Calculated properties

Ag$_{2}$CuAsO$_{4}$ (No. 1) by SevenNet-0 (machine-learned potential) → volume 14.3 Å³ per atom
HfCo3Zn2 (P4/mmm) by LDA → density of states within about 0.2 eV of the Fermi level 0.624 states/eV per atom, largest spin moment on one atom 0.000 μB
CaC2-II (C2/c) by HSE06 → volume 16.2 Å³ per atom [expt.: CaC2 (P-1): volume 16.32 Å³/atom (diffraction)]
Ag$_{3}$Al (No. 65) by r2SCAN+SOC → density of states within about 0.2 eV of the Fermi level 0.251 states/eV per atom, mean Fermi velocity 10.46 10⁵ m/s
Ti$_{2}$IrAl$_{2}$ (No. 2) by PBEsol (remark: doubtful: it relaxed to a cell whose proportions differ from the given one's by over 8%) → density of states within about 0.4 eV of the Fermi level 0.748 states/eV per atom, highest zone-centre vibration of the computed cell 377.6 cm⁻¹
BeCdZn2Se4 (R3m) by PBEsol → lowest optical phonon at the zone centre (negative if imaginary) 32.89 cm⁻¹
BaVNiSb$_{2}$ (No. 119) by PET-OMat-S (machine-learned potential) → volume 25.3 Å³ per atom
ordered K$_{0.5}$Na$_{0.5}$PbBr$_{3}$ (No. 146) by r2SCAN+rVV10 → hole mass (harmonic mean over directions) 0.559 m_e
InAgAs2 (P2/m) by r2SCAN → volume 22.8 Å³ per atom
tetragonal AgInCl₄ (I4̄) by HSE06 (remark: doubtful: it relaxed to a cell whose proportions differ from the given one's by over 8%) → calculated band gap 4.32 eV
ordered Sc$_{0.5}$In$_{0.5}$N (No. 38) by r2SCAN → mean electron mass 0.41 electron masses
Cs$_{2}$OsO$_{2}$F$_{4}$ (No. 12), uniaxial [001] strain of -2.4% by r2SCAN → static permittivity 7.2
RbY2TlSe4 (P-6m2) by MS2 → calculated smallest direct gap 2.811 eV
Y$_{2}$NiGe (No. 38) by HSE06 (remark: without LO-TO splitting) → top optical phonon 209 cm⁻¹
LaBiO$_{2}$Te (No. 107) by SCAN+rVV10 → hole mass (harmonic mean over directions) 0.538 m_e
Hf2SnPtS8 (P3m1) by r2SCAN+rVV10 → lowest optical phonon at the zone centre (negative if imaginary) 17.07 cm⁻¹